Calculated properties

In the lab, YB2 (P6/mmm) shows a volume of 12.12 Å³/atom (diffraction). When AlB2-type YB₂ is calculated with rSCAN, the volume is 12 A^3/atom.

As measured, GeS (Pnma) at ambient pressure has a volume of 20.48 Å³/atom (diffraction). We ran PBEsol on rock-salt GeS (at 2 GPa) and found that its volume is 18 A^3/atom.

As measured, SiS2 (I-42d) has a volume of 21.34 Å³/atom (diffraction). We ran PBEsol+D3(BJ) on tetragonal SiS₂ (I-42d, no. 122) and found that its volume is 20 A^3/atom.

We ran PET-OMat-S (machine-learned potential) on Sn2Si3C5 (P3m1) and found that its volume is 13 A^3/atom.

We ran PBE on Hf2ZrNb2N5 (R-3m) (+1% biaxial strain in the (0001) plane) and found that its volume is 12 A^3/atom.

When Al2O3 (R-3c) is measured, the volume is 8.47 Å³/atom (diffraction). When Al2O3 (R-3) is calculated with PBE, the volume is 9 A^3/atom.

When Bi₃Sb (Pm, no. 6) is calculated with PBE+D3, the volume is 35 A^3/atom.

When Sn₂TiSe₆ (R-3, no. 148) is calculated with LDA, the volume is 23 A^3/atom.